Formula & Symmetry & Case & Method & Remark & ΔE_f [eV atom⁻¹] & experiment \\
\hline
trigonal In4PAs2Sb & P3m1, trigonal & P3m1-type order, 30% pairs of dissimilar atoms & GGA-PBEsol & - & -0.1 & - \\
La2Au4AgGa & R-3m & - & RPBE+D3 & doubtful: it includes the strain energy of another functional's geometry & -0.7 & - \\
hexagonal InVC2 & P6_3mc, hexagonal & - & PET-OMAD-S (machine-learned potential) & - & 0.7 & - \\
2H-silicon carbide & P6_3mc, hexagonal & initial structure: wurtzite & PBE+D3(BJ) & - & -0.3 & SiC (cubic, beta, F-43m): formation enthalpy -65.3 kJ/mol (298.15 K) \\
hexagonal ordered SnSe0.5Te1.5 & P-6m2, hexagonal & - & LDA & doubtful: it includes the strain energy of another functional's geometry & -0.1 & - \\
monoclinic LaPb2TaO6 & C2/m, monoclinic & - & GGA-PBEsol & - & -2.4 & - \\
CuPt-ordered GaP0.5As0.5 & R3m, rhombohedral & - & rSCAN & - & -0.5 & - \\
cubic BiTiO3 & Pm-3m, cubic & - & GGA-PBE & doubtful: it includes the strain energy of another functional's geometry & -2.0 & - \\
rock-salt ZrN & Fm-3m & - & LDA & - & -2.2 & formation enthalpy -87 kcal/mol (298 K) \\
orthorhombic W3Hf5Si6Ge2 & Pmm2, orthorhombic & - & GGA-PBEsol & - & -0.3 & - \\
monoclinic Co3PtSiGe & Pm, monoclinic & - & LDA & doubtful: it includes the strain energy of another functional's geometry & -0.4 & - \\
rhombohedral LaScB6C6 & R3m, rhombohedral & - & rev-vdW-DF2 & doubtful: it includes the strain energy of another functional's geometry & -0.1 & - \\
monoclinic Hf2ZrC3 & P2/m, monoclinic & - & r²SCAN & - & -1.1 & - \\
cubic Laves phase yttrium dialuminide & - & - & GGA-PBEsol & - & -0.6 & formation enthalpy -160.4 kJ/mol (Calvet calorimetry) \\
cubic KCu3VS4 & P-43m, cubic & - & revPBE & - & -0.6 & - \\
cubic Ba4As3 & I-43d, cubic & - & GGA-PBEsol & - & -1.1 & - \\
tetragonal Pb2ZrHfO6 & I4mm, tetragonal & - & SevenNet-l3i5 (machine-learned potential) & - & -2.5 & - \\
rhombohedral Ga5NP2As2 & R3m, rhombohedral & - & MACE-MPA-0 (machine-learned potential) & - & -0.3 & - \\
YInGa4N6 & Cm & - & GGA-PBE & - & -0.5 & - \\
tetragonal In2GaAlAs4 & P-4m2, tetragonal & - & SevenNet-l3i5 (machine-learned potential) & - & -0.3 & - \\
monoclinic MnPt3Ni2 & P2/m, monoclinic & - & PET-OMat-S (machine-learned potential) & - & -0.2 & - \\
rhombohedral CdSnPBi & R3m, rhombohedral & - & PW91 & doubtful: it includes the strain energy of another functional's geometry & 0.0 & - \\
rhombohedral BiInGa2O6 & R3, rhombohedral & - & GGA-PBEsol & - & -1.6 & - \\
monoclinic In2GaAl3N6 & Cm, monoclinic & - & PET-OMat-S (machine-learned potential) & - & -0.7 & - \\